Calculated properties

Compound, Space group, System, Functional, Remark, Volume [Å³ per atom], experimental value
ordered RbAuSe₀.₅Te₀.₅, #38, -, PET-OMat-S (machine-learned potential), -, 38.9, -
YScPdCu, F-43m, -, SevenNet-0 (machine-learned potential), -, 19.8, -
KGeO6I, P312, -1.2% uniaxial strain along [1-100], DFT-PBEsol, -, 14.7, -
Rb2NaAgTiTe4, C222, -, DFT-PBEsol, -, 36.0, -
Mg₂PbSe₃, #12, -, revTPSS, -, 23.3, -
ordered CdSe₀.₂₅Te₀.₇₅, #25, -, r²SCAN+D4, -, 33.1, -
Ba2HoSbO6, Fm-3m, -, MACE-MPA-0 (machine-learned potential), not the ground state, 15.3, -
CuO, Pnma, -, HSE06+D3(BJ), -, 9.7, CuO (C2/c): volume 9.85 Å³/atom (diffraction)